Formula; Symmetry; System; Theory; Remark; Result; lab value
chalcopyrite As₂SnZn; No. 122; -; PBEsol; -; average volume per atom 25.1 Å3/atom; volume 25.04 Å³/atom (diffraction)
RbZn4As3; P4/mmm; -; HSE06; -; calculated band gap Eg 0.69 eV; band gap 0.58 eV (polycrystal, Arrhenius fit of intrinsic resistivity above 595 K)
rhombohedral As₃GaIn₆P₄; No. 160; -; r²SCAN; -; ΔHf -0.38 eV per atom; -
monoclinic Ge₃Nb₂Zr₂; No. 12; +0.75% biaxial strain in the (001) plane; HISS+SOC; -; calculated band gap Eg 0.00 eV; -
orthorhombic In₃S₄; No. 65; -2% uniaxial strain along [010]; r²SCAN; doubtful; strain energy per atom 2.953 meV per atom; -
tetragonal Ca₂Cd₄GaZn₃; No. 115; -; MACE-MPA-0 (machine-learned potential); -; ΔHf -0.20 eV per atom; -
monoclinic C₂FeSc₂; No. 12; -; PBEsol; -; "optical reflectivity at a wavelength of 589 nm 46.64 %; refractive index at 589 nm 2.855; extinction coefficient κ (λ = 589 nm) 2.558; refractive index at 193 nm 1.525; extinction coefficient κ (λ = 193 nm) 1.792"; -
monoclinic Bi₃LuMo₄N₁₂; No. 5; -; PET-OMAD-S (machine-learned potential); -; lowest zone-center optical phonon frequency (negative if imaginary) 45.82 cm-1; -
orthorhombic BaCdGa₂Zn; No. 44; -; r²SCAN; -; bulk modulus B 49 GPa; -
trigonal CInNbSc; No. 164; -; r²SCAN; -; bulk modulus B 122 GPa; -
monoclinic Co₅Ta; No. 12; -; PBEsol+SOC; -; magnetic moment per atom 0.86 μ_B/atom; -
monoclinic C₁₀H₁₀I₄N₂Pt; No. 12; -; rVV10; -; average electron effective mass 3.09 m_0; -
RbCoBiCl6; P312; spins alternating (0001) planes; PBEsol; -; "maximum site-projected spin moment 2.436 Bohr magnetons; relative energy (reference: run with ferromagnetic initial moments) 0.25 meV per Co atom"; -
SnMoS2Se2; P-3m1; -; rev-vdW-DF2+SOC; -; mean density of states in a window of roughly ±0.2 eV centred on EF 0.286 states/eV per atom; -
monoclinic MoPt₃S₈; No. 12; -; HSE06; not the ground state; maximum site-projected spin moment 1.659 Bohr magnetons; -
ordered WSSe₀.₅Te₀.₅; -; 2D slab; PBEsol; doubtful; E_vac − E_CBM 3.99 eV; -